Computed values

## RuNb2TiN4 (P-3m1)
r²SCAN-L results
volume: 10 Å³/atom

## BaKI3 (Cmcm)
PBEsol results
formation energy: -1.8 eV/atom

## Zn2Rh3Mo (P4/mmm)
HSE06 results
remark: doubtful: it includes the strain energy of another functional's geometry
formation energy: -0.4 eV/atom

## Al2BaSe4 (I4/m)
PBEsol results
remark: doubtful
hole mass (harmonic mean over directions): 0.822 m_e

## Al6As5Sb (P3m1)
PET-MAD-S 1.6 (machine-learned potential) results
remark: without LO-TO splitting
highest zone-center phonon frequency: 385 cm-1

## strontium scandate (Fd-3m)
rigid-ion Morse (force field) results
volume: 14 Å³/atom

## ordered RbCuTe0.5Se0.5 (Amm2)
r²SCAN+D3(BJ) results
mean electron effective mass: 0.34 m_e

## zinc sulfide (P3m1)
HSE06 results
remark: without LO-TO splitting
highest zone-center phonon frequency: 344 cm-1
experiment: ZnS (F-43m): highest zone-centre phonon = 278 cm⁻¹ (at 16 K, by Raman scattering)

## BaSrLuBiO6 (F-43m)
r2SCAN results
remark: doubtful: the cell and its end members may not have kept one structure
energy of mixing from Ba2LuBiO6 and Sr2LuBiO6 in the Fm-3m structure: 2.722 meV/atom

## Cu2Ag (I4/mcm)
PBEsol results
volume: 15 Å³/atom

## ordered W0.75Mo0.25O2 (Pmm2)
r2SCAN results
remark: doubtful: it includes the strain energy of another functional's geometry
formation energy: -2.1 eV/atom

## NiRuHf2 (P4/mmm)
PET-OMat-S (machine-learned potential) results
shear modulus (Hill average): 57.97 GPa
Young's modulus (Hill average): 155.9 GPa
elastic constant C11: 262.2 GPa
elastic constant C12: 110.6 GPa
elastic constant C13: 135.7 GPa
elastic constant C33: 215.3 GPa

## L12 Rh3Nb, -1.5% isotropic strain within the (110) plane
HSE06 results
theoretical band gap: 0.0 eV

## Sr2TeBr2 (R-3m), +2.25% uniaxial strain along [0001]
r²SCAN+D3(BJ) results
remark: without LO-TO splitting
highest zone-center phonon frequency: 162 cm-1

## GaSnTlF6 (P3)
r²SCAN+rVV10 results
mean electron effective mass: 0.73 m_e

## Ga2Ir3RuCa4Si2 (Fmm2)
r²SCAN+rVV10 results
remark: doubtful: it includes the strain energy of another functional's geometry
energy of mixing from Ca2Ir2GaSi and Ca2Ru2GaSi in the P4mm structure: -12.71 meV/atom

## InAu2BaS4 (I222)
mBEEF results
density of states within about 0.2 eV of the Fermi level: 0.312 states/eV per atom

## CrCoGe (P63/mmc)
HISS results
remark: doubtful: it relaxed to a cell whose proportions differ from the given one's by over 8%
net magnetic moment: 1.6 μB/atom

## Ge2As2Te5 (P-3m1), under uniaxial strain of -0.75% in the [11-20] direction
LDA results
lowest optical phonon at the zone centre (negative if imaginary): -49.39 cm⁻¹

## In2Sc6O (Fm-3m)
TM results
remark: doubtful: it includes the strain energy of another functional's geometry
formation energy: -1.0 eV/atom

## Sn3MgO4 (Amm2)
rVV10 results
mean electron effective mass: 0.34 m_e

## PbGe3 (C2/m)
HSE06 results
theoretical band gap: 0.0 eV

## Mn2GeS4 (I-42m)
r2SCAN results
remark: doubtful: it relaxed to a cell whose proportions differ from the given one's by over 8%
mean electron effective mass: 1.01 m_e

## CaMg2BN3 (P6_3/mmc), -1.5% isotropic strain within the (0001) plane
HSE06 results
remark: without LO-TO splitting
highest zone-center phonon frequency: 1837 cm-1